{"compound": "ZrSeTe", "system": "nanosheet, 180°-twisted bilayer, Se-on-Te stacking", "method": "rSCAN", "near-Fermi-level density of states (DOS, window half-width ≈ 0.2 eV) [states/eV per atom]": 0.185}
{"compound": "tetragonal CoNiAg₂Cu₄", "space_group": "P4/nmm, No. 129", "system": "2/2 SL", "method": "EAM (force field)", "Hill shear modulus [GPa]": 24.08, "E_VRH [GPa]": 67.63}
{"compound": "orthorhombic InGaAsP", "space_group": "Pmm2, No. 25", "system": "1/1 SL", "method": "GGA-PBE", "density [g/cm3]": 4.821, "nearest-neighbor distance averaged over all atoms [Å]": 2.486, "a-axis lattice constant [Å]": 4.111, "b lattice parameter [Å]": 4.138, "unit-cell parameter c [Å]": 5.880, "mean interatomic distance between gallium and its 4 nearest neighbouring atoms [Å]": 2.467}
{"compound": "AlInB4P4As2", "space_group": "P-4m2", "system": "1 + 1 superlattice", "method": "SevenNet-0 (machine-learned potential)", "mean atomic volume [Å^3/atom]": 15.6}
{"compound": "tetragonal TiCo₂Al", "space_group": "P4/mmm, No. 123", "method": "rSCAN", "near-Fermi-level density of states (DOS, window half-width ≈ 0.4 eV) [states/eV per atom]": 0.331, "spin polarisation near the Fermi level [%]": 81.96, "largest atomic spin magnetic moment [Bohr magnetons]": 0.874, "experiment": "TiCo2Al (Fm-3m): ordered moment 0.35 μB (for Co)"}
{"compound": "lead selenide", "system": "nanosheet, bilayer, 0° twist, Pb at the hollow site", "method": "GLLB-SC", "theoretical bandgap energy [eV]": 0.40}
{"compound": "BiSbSe₃", "system": "nanosheet", "method": "r2SCAN meta-GGA", "remark": "doubtful", "E_vac − E_VBM [eV]": 5.91}
{"compound": "trigonal Mg₃O₂S", "space_group": "P3̄m1, No. 164", "method": "SevenNet-l3i5 (machine-learned potential)", "bulk modulus [GPa]": 121}
{"compound": "monoclinic Co₂Pd₂GeSi₃", "space_group": "Pm, No. 6", "method": "GGA-PBEsol", "theoretical bandgap energy [eV]": 0.00}
{"compound": "tetragonal niobium tetratelluride", "space_group": "P4/mcc, No. 124", "method": "GGA-PBE", "a-axis lattice constant [Å]": 6.623, "unit-cell parameter c [Å]": 6.927, "density [g/cm3]": 6.594, "nearest-neighbor distance averaged over all atoms [Å]": 2.902, "mean interatomic distance between niobium and its 8 nearest neighbouring atoms [Å]": 2.902, "experiment": "a = 6.499, c = 6.837 Å (subcell of incommensurately modulated structure)"}
{"compound": "platinum disulfide", "system": "nanosheet, 2L, θ = 0°, S aligned over a deeper S atom", "method": "rev-vdW-DF2", "interlayer binding energy of the bilayer [J/m²]": 0.378}
{"compound": "titanium diselenide", "system": "nanosheet", "method": "MS2", "workfunction [eV]": 5.36}